DFT results

Q: What does PBEsol give for MgZnSc<sub>4</sub>O<sub>8</sub> (magnesium zinc scandium oxide) (space group F-43m) (under uniaxial strain of -2.4% in the [001] direction)?
A: The harmonic average of the effective mass of holes over crystal directions is 1.235 m_0, the E(ε) − E(0) is 3.297 meV atom⁻¹ and the stress along the uniaxial loading direction (positive for tension) is -3.464 GPa.

Q: What does PBE give for TaWMoN<sub>3</sub> (tantalum tungsten molybdenum nitride) (space group P3m1) ((0001) in-plane biaxial strain of -1%)?
A: The cell volume per atom is 10.4 A^3/atom.

Task: estimate the MACE-MPA-0+D3(BJ) (machine-learned potential) result for HfTi3O8 (space group Cm) (-1% biaxial strain in the (100) plane).
Answer: E(ε) − E(0) 1.919 meV atom⁻¹ and avg. in-plane stress (+ = tension) -2.433 GPa

Task: estimate the r2SCAN result for CuKH<sub>2</sub>O<sub>2</sub> (space group C2) (under 10 GPa pressure).
Answer: harmonic average of the effective mass of holes over crystal directions 2.637 m_0

Task: estimate the LDA result for HgZnTe<sub>2</sub> (mercury zinc telluride) (space group R3m) (lattice parameters set to CdZnTe<sub>2</sub> values).
Answer: nearest-neighbor distance averaged over all atoms 2.648 angstrom and average Hg-site bond length (4 nearest neighbors) 2.757 angstrom

Task: estimate the PET-OMAD-S (machine-learned potential) result for thortveitite-type indium digermanate (space group C2/m).
Answer: cell volume per atom 13.0 A^3/atom
In experiments on it, the volume is 12.54 Å³/atom (diffraction).

Task: estimate the LDA result for Pb<sub>2</sub>ScSbO<sub>6</sub> (space group Imm2).
Answer: electron effective mass m* 0.35 m_0

Q: What does LDA give for intermetallic Fe<sub>3</sub>Co (space group Pm-3m) (lattice parameters set to Fe<sub>3</sub>Pt values)?
A: The net magnetic moment μ is 2.34 Bohr magnetons per atom.
In experiments on unstrained Fe3Co (phase not stated), the saturation moment per atom is 2.5 μB (approximate peak value of Fe-Co alloys near this composition).